Calculated properties

When Sr$_{2}$PdO$_{3}$ (space group Immm) (-1% uniaxial strain along [001]) is calculated with DFT-PBEsol (remark: without LO-TO splitting), the highest Γ-point phonon frequency is 642 cm^-1.

When NaLi2CuMoSe4 (space group P-42m) is calculated with PET-OMat-S (machine-learned potential) (remark: not the ground state; without LO-TO splitting), the highest Γ-point phonon frequency is 344 cm^-1.

When GeBi2S2Te2 (space group I-4m2) is calculated with PET-MAD-S 1.6 (machine-learned potential) (remark: without LO-TO splitting), the highest Γ-point phonon frequency is 229 cm^-1.

We ran SevenNet-0 (machine-learned potential) on LiBGeO4 (space group I-4) (+1.2% biaxial strain in the (001) plane) (remark: without LO-TO splitting) and found that its highest Γ-point phonon frequency is 861 cm^-1.

When NaBiTi2O6 (space group C2/m) is calculated with DFT-PBEsol (remark: without LO-TO splitting), the highest Γ-point phonon frequency is 846 cm^-1.

We ran DFT-PBE on RuAl$_{2}$ (space group I4/mmm) (-1% uniaxial strain along [100]) (remark: without LO-TO splitting) and found that its highest Γ-point phonon frequency is 439 cm^-1.

We ran SevenNet-0+D3(BJ) (machine-learned potential) on Li$_{3}$SrScTe$_{4}$ (space group P$\bar{4}$3m) (remark: without LO-TO splitting) and found that its highest Γ-point phonon frequency is 342 cm^-1.

We ran rigid-ion Morse (force field) on Ca$_{2}$TiSnO$_{6}$ (space group Pmm2) (remark: doubtful; without LO-TO splitting) and found that its highest Γ-point phonon frequency is 837 cm^-1.

Experimentally, unstrained BaTiO3 (R3m) has a highest zone-centre phonon of 522 cm⁻¹ (single crystal, Raman scattering). We ran DFT-PBE on rhombohedral barium titanium oxide (space group R3m) (+3% biaxial strain in the (0001) plane) (remark: without LO-TO splitting) and found that its highest Γ-point phonon frequency is 542 cm^-1.

We ran MACE-MPA-0 (machine-learned potential) on Cs$_{2}$Cd$_{3}$N$_{2}$Se (space group P6/mmm) (remark: without LO-TO splitting) and found that its highest Γ-point phonon frequency is 726 cm^-1.

When HfTaN$_{2}$ (space group P$\bar{6}$m2) is calculated with DFT-r2SCAN (remark: without LO-TO splitting), the highest Γ-point phonon frequency is 658 cm^-1.

We ran PBE+D3(BJ) on zinc dichloride (ZnCl$_{2}$) (space group R$\bar{3}$m) (remark: without LO-TO splitting) and found that its highest Γ-point phonon frequency is 252 cm^-1.